SCAN run on Ru2RhNiAl4 (R-3m) (remark: doubtful: it includes the strain energy of another functional's geometry) finished: formation energy per atom = -1.0 eV atom⁻¹
GFN1-xTB (tight binding) run on Ge₃C (P4̄m2, No. 115) finished: B0 = 96 GPa
PET-MAD-S 1.6 (machine-learned potential) run on Li2PdAl (F-43m) finished: V/N = 14 Å3/atom; vs lab value: volume 13.72 Å³/atom (diffraction)
DFT-PBEsol run on ordered Mg₂Zr₀.₅Ti₀.₅O₄ (C2/m, No. 12), +4.5% strain applied along the [001] axis finished: a-axis length = 10.49 Å, b lattice parameter = 5.987 Å, unit cell dimension c = 6.409 Å, density = 3.777 g/cm3, mean nearest-neighbour (NN) spacing = 1.999 Å, min. O–1NN distance = 1.931 Å
DFT (LDA) run on ZrGe₂Si₃N₈ (C2, No. 5) finished: theoretical lowest direct band-gap energy E_dir = 1.933 eV
PW91 run on Pb2AlTaO6 (Fm-3m) finished: theoretical band gap Eg = 2.8 eV
DFT-PBE run on ordered CuIn₀.₅Ga₀.₅O₂ (P3̄m1, No. 164) (remark: doubtful: it includes the strain energy of another functional's geometry) finished: formation energy per atom = -1.1 eV atom⁻¹
AM05 run on lead zirconium tin oxide (Pb₂ZrSnO₆) (Fm3̄m, No. 225), P = 7.5 GPa finished: V/N = 13 Å3/atom
DFT-PBEsol run on ordered In₀.₅Ga₀.₅Sb (P3m1, No. 156), -3% (101̄0) biaxial strain, out-of-plane dimension fixed finished: ΔE vs. the undeformed cell = 21.79 meV per atom, average in-plane stress (tensile positive) = -3.863 GPa
r2SCAN+rVV10 run on AlB5N3P3 (P3m1) finished: density of states within about 0.4 eV of the Fermi energy = 0.251 states/eV per atom
DFT-PBE run on Ca2ScNbO6 (P4/mmm) (remark: doubtful) finished: average electron effective mass = 0.43 m_e
GW (G0W0 from PBE) run on cubic sodium tetrathioantimonate, -1% strain applied along the [111] axis finished: theoretical band gap Eg = 3.4 eV
DFT-PBE run on LaYNi8B2 (P6/mmm) finished: V/N = 13 Å3/atom
DFT-r2SCAN run on magnesium cadmium zinc oxide (MgCdZnO₃) (P3m1, No. 156), +2% (112̄0) biaxial strain, out-of-plane dimension fixed finished: theoretical lowest direct band-gap energy E_dir = 1.449 eV
DFT-PBE run on niobium nickel boride (Nb₄Ni₂B) (Fd3̄m, No. 227) finished: formation energy per atom = -0.2 eV atom⁻¹
DFT-PBEsol run on titanium niobium carbide (Ti₄Nb₄C₅) (Cm, No. 8), biaxially strained by +2.4% in the (001) plane finished: density of states within about 0.4 eV of the Fermi energy = 0.483 states/eV per atom, ΔE vs. the undeformed cell = 15.77 meV per atom, average in-plane stress (tensile positive) = 8.258 GPa
GFN1-xTB (tight binding) run on ordered Ge₀.₅Si₂.₅N₄ (R3̄m, No. 166), biaxially strained by -3% in the (0001) plane finished: ΔE vs. the undeformed cell = 29.79 meV per atom, average in-plane stress (tensile positive) = -18.22 GPa
PET-OMat-S (machine-learned potential) run on HTaO₃ (R3c, No. 161) finished: maximum phonon frequency at Γ (simulation cell) = 1266 cm^-1
PW91 run on vanadium tungsten titanium oxide (V₂WTiO₈) (Pm, No. 6) finished: net magnetic moment μ = 0.3 μB per atom
WC run on wurtzite aluminium nitride, biaxially strained by -1.6% in the (101̄0) plane finished: average electron effective mass = 0.30 m_e
DFT (LDA) run on FeAl2B6 (R-3m) finished: net magnetic moment μ = 0.2 μB per atom
DFT-PBE run on TiVCN (P3m1, No. 156) finished: net magnetic moment μ = 0.2 μB per atom
DFT-r2SCAN run on carborundum (Pmm2, No. 25), +2.4% (010) biaxial strain, out-of-plane dimension fixed (remark: doubtful) finished: ΔE vs. the undeformed cell = 15.27 meV per atom
r2SCAN+D3(BJ) run on CdGa2PbO6 (P-3m1) finished: theoretical band gap Eg = 0.0 eV